DFT results

BaAl₄ (I4/mmm, #139)
functional: GGA-PBEsol
remark: doubtful: the k-mesh, or the interpolation on it, may be too coarse
phonon-induced electrical resistivity parallel to the basal plane at room temperature: 18.73 micro-ohm cm
c-axis ρe-ph at room temperature: 51.69 micro-ohm cm
λe-ph: 0.307
electron mean free path at room temperature: 11.26 nm

Ru₂GeSi (P4/mmm, #123)
functional: r²SCAN
Voigt–Reuss–Hill shear modulus: 100.5 GPa
Young's modulus (Voigt–Reuss–Hill average): 266.5 GPa
elastic stiffness c11: 487.4 GPa
elastic stiffness c12: 137.9 GPa
elastic stiffness c13: 144.6 GPa
elastic stiffness c33: 463.2 GPa

InAl2PAs2 (I-4m2), +0.75% biaxial strain in the (001) plane
functional: GGA-PBEsol
strain perpendicular to the (001) plane: -0.832 %

Pb2MgS2Se (P-3m1)
functional: rev-vdW-DF2
electron effective mass m*: 0.26 m0

Y2C (R-3m), -1.5% uniaxial strain along [0001]
functional: GGA-PBEsol
remark: without LO-TO splitting
top zone-centre optical mode: 394 cm^-1

Ti₂Li (I4/mmm, #139)
functional: GGA-PBEsol
V/N: 17.8 Å^3/atom

Na₂ZnGe (F4̄3m, #216)
functional: GGA-PBEsol
VRH Poisson's ratio: 0.429

face-centered cubic lead, under 1 GPa
functional: GGA-PBEsol
mean density of states in a window of roughly ±0.2 eV centred on EF: 0.485 states/eV per atom
mean magnitude of the group velocity on the Fermi surface: 14.48 10⁵ m/s
Voigt–Reuss–Hill shear modulus: 13.25 GPa
Young's modulus (Voigt–Reuss–Hill average): 36.63 GPa
elastic stiffness c11: 60.30 GPa
elastic stiffness c12: 47.62 GPa
lab value: Pb (Fm-3m) at ambient pressure: shear modulus = 5.4 GPa (approximate), C12 = 40.3 GPa (single crystal, 298 K); Pb (fcc, Fm-3m) at ambient pressure: Young's modulus = 16 GPa (298 K), C11 = 49.66 GPa (single crystal, 296 K)

Sr₃Ga₃SiGe₂H₃ (R3, #146)
functional: GGA-PBEsol
remark: doubtful
⟨dNN⟩: 2.105 Å

B2NAs (P-4m2), -2% biaxial strain in the (001) plane
functional: LDA
strain energy Es: 11.30 meV/atom
mean in-plane stress (negative in compression): -10.09 GPa

fcc aluminum, +0.5% strain applied along the [110] axis
functional: RPBE
V/N: 16.8 Å^3/atom
lab value: unstrained Al (Fm-3m): volume = 16.60 Å³/atom (diffraction)

CuAu-ordered GaAlN₂
functional: GGA-PBEsol
electron effective mass m*: 0.25 m0

cubic boron phosphide, -0.5% strain applied along the [111] axis
functional: GGA-PBEsol
unit-cell edge length a: 4.517 Å
ρ_calc: 3.012 g/cm^3
⟨dNN⟩: 1.951 Å
minimum first-shell coordination distance d_min of B: 1.951 Å
longest center-to-vertex distance in the B coordination polyhedron: 1.957 Å
average lateral strain: 0.049 %
lab value: unstrained BP (cubic, F-43m): density = 2.9 g/cm³ (298 K); unstrained BP (zincblende, F-43m): a = 4.54 Å (298 K)

Ni2AgGe (Fm-3m)
functional: PET-OMat-S (machine-learned potential)
elastic stiffness c11: 142.1 GPa
elastic stiffness c12: 144.6 GPa
elastic stiffness c44: 1.55 GPa

HfZr₂NbN₄ (P6̄m2, #187)
functional: r²SCAN
remark: without LO-TO splitting
top zone-centre optical mode: 652 cm^-1

LiTlO₂ (I4₁/amd, #141)
functional: PET-OMat-S (machine-learned potential)
V/N: 12.5 Å^3/atom